Calculated properties

* ordered Mg0.5Zn0.5Se (R3m), (0001) plane strained biaxially by -3%: DFT-PBEsol lowest Γ-point phonon frequency excluding acoustic modes (imaginary reported as negative) 47.31 cm⁻¹, κl,avg (300 K) 11.49 W/m-K, lattice contribution to the thermal conductivity normal to the c axis at room temperature 11.77 W/m-K, c-axis phonon thermal conductivity κph at room temperature 10.93 W/m-K, orientation-averaged phonon thermal conductivity at room temperature for isotopically pure material 12.02 W/m-K
* double perovskite Ba2HoSbO6: OFR2 (remark: not the ground state) maximum local spin moment 3.805 μ_B
* Pb2AlNbO6 (I4/m): Hartree-Fock lowest Γ-point phonon frequency excluding acoustic modes (imaginary reported as negative) -78.92 cm⁻¹
* BaAl2Sn3 (P6/mmm), on the lattice of BaGa2Sn3: DFT-r2SCAN calculated VBM–CBM gap 0.00 eV
* stannite-type copper manganese tin sulfide: DFT-PBEsol net spin moment 0.60 μ_B/atom [experiment: saturation moment per atom 0.5875 μB (in a saturating field, 1.4 K, vibrating-sample magnetometry)]
* CaMgIn2 (Fm-3m): r2SCAN+D3(BJ) E_form -0.40 eV per atom
* ordered Zn0.5Cd0.25Hg0.25S0.75Se0.25 (Pm): DFT-HSE06 E_form -0.72 eV per atom
* Nb2MoO8 (P1), +2.4% biaxial strain in the (001) plane, other dimensions held: DFT-HSE06 calculated VBM–CBM gap 3.48 eV
* Ca3CdO4 (Pmmm): DFT-r2SCAN E_form -2.74 eV per atom
* ordered HgSe0.75S0.25 (Amm2), uniaxial strain ∥ [010]: -4.5%: AM05 cell volume per atom 28.5 Å^3/atom
* ordered Mg0.8Zn0.2S0.4Se0.6 (Imm2), (001) plane strained biaxially by -1.5%: DFT-PBEsol energy difference ΔE with respect to the unstrained lattice 1.740 meV atom⁻¹, average in-plane stress (tensile positive) -0.792 GPa
* C40 vanadium disilicide (P6_422): DFT-PBEsol lowest Γ-point phonon frequency excluding acoustic modes (imaginary reported as negative) 156.7 cm⁻¹
* In4Al3Sb6As (R3m): PET-OMAD-S (machine-learned potential) bulk modulus 47 GPa
* SrLaPt2P2 (P-3m1): SOGGA calculated VBM–CBM gap 0.00 eV
* Mg3Pt2Au (P4/mmm), (110) plane strained biaxially by +0.75%: DFT (LDA) mean density of states in a window of roughly ±0.2 eV centred on EF 0.250 states/eV per atom
* CsScMnCl6 (P312): r2SCAN+rVV10 (remark: doubtful) CBM effective mass 3.96 m_0
* Sr2PtH4 (I4/mmm): LDA+SOC E_form -0.71 eV per atom
* AgBiF4 (I4_1/amd): DFT-PBEsol bulk modulus 81 GPa
* Ga5AlN6 (Pmm2): DFT-r2SCAN lowest Γ-point phonon frequency excluding acoustic modes (imaginary reported as negative) 109.7 cm⁻¹, ⟨ε∞⟩ 5.241, directionally averaged long-wavelength refractive index 2.289
* Nb3HfCN3 (I4mm): DFT-PBEsol stiffness matrix element C33 628.1 GPa, stiffness matrix element C44 116.7 GPa, Voigt-Reuss-Hill Poisson ratio ν_VRH 0.273, polycrystalline P-wave velocity 7.419 km s⁻¹, speed of sound (shear waves, polycrystal) 4.148 km s⁻¹, Debye characteristic temperature from elastic data 620.5 K
* ordered AuGaPSb0.5As0.5 (P2): DFT-PBEsol E_form -0.04 eV per atom
* Ti3HfCN3 (I4mm): MACE-MPA-0 (machine-learned potential) stiffness matrix element C44 171.1 GPa, Voigt-Reuss-Hill Poisson ratio ν_VRH 0.227, polycrystalline P-wave velocity 8.330 km s⁻¹, speed of sound (shear waves, polycrystal) 4.954 km s⁻¹, Debye characteristic temperature from elastic data 750.7 K
* TiMnIr8 (P4/m): DFT-HSE06 E_form -0.37 eV per atom
* RbK4CuO2S (P4/mmm): DFT-PBEsol cell volume per atom 26.6 Å^3/atom